formula, space group, system, theory, mean atomic volume [Å³/atom], observed
Cu1 In2 Ni3, "P-6m2, #187", -, DFT (PBE), 16.4, -
La1 O1 P1 Zn1, "P4/nmm, #129", -, PET-OMAD-S (machine-learned potential), 17.5, -
rhombohedral Al₄C₃, -, +1.5% (0001) biaxial strain, DFT (PBE), 12.0, unstrained Al4C3 (R-3m): volume = 11.42 Å³/atom (diffraction)
Pt1 Ru3, "P-6m2, #187", -1.5% (0001) biaxial strain, PET-MAD-S 1.6 (machine-learned potential), 13.7, -
antifluorite Mg₂Sn, "Fm-3m, #225", -, PW91, 26.2, volume = 25.73 Å³/atom (diffraction)
Mo1 N3 Ti2, "P-3m1, #164", -, SCAN, 9.7, -
In4 S2 Se1 Te1, "P3m1, #156", +1.5% (0001) biaxial strain, PET-MAD-S 1.6+D3(BJ) (machine-learned potential), 29.8, -
HfZr3O8, P-4m2, -, DFT (PBE), 11.4, -
Be3 Cd3 S5 Se1, "P3m1, #156", -, PET-MAD-S 1.6 (machine-learned potential), 20.1, -
Na2 Ni1 O4 Ti1, "P2/m, #10", +0.75% (100) biaxial strain, DFT (PBE), 10.8, -
Al8 As5 P3, "Pm, #6", under uniaxial strain of -1.2% in the [001] direction, DFT-LDA, 21.3, -
Hf2 N4 Si1, "Fd-3m, #227", +1% (111) biaxial strain, PET-MAD-S 1.6 (machine-learned potential), 11.6, -
C5 N1 Nb2 Ta2 V2, "Pm, #6", -2% (001) biaxial strain, PET-OMat-S (machine-learned potential), 11.1, -
Ag3 C1 Sc1, "Pm-3m, #221", -, DFT (PBEsol), 15.9, -
Fe1 Nb1 Se4, "P2/m, #10", at 2 GPa, rev-vdW-DF2, 19.4, -
Co1 Pd3, "P4/mmm, #123", -, EAM (force field), 14.2, -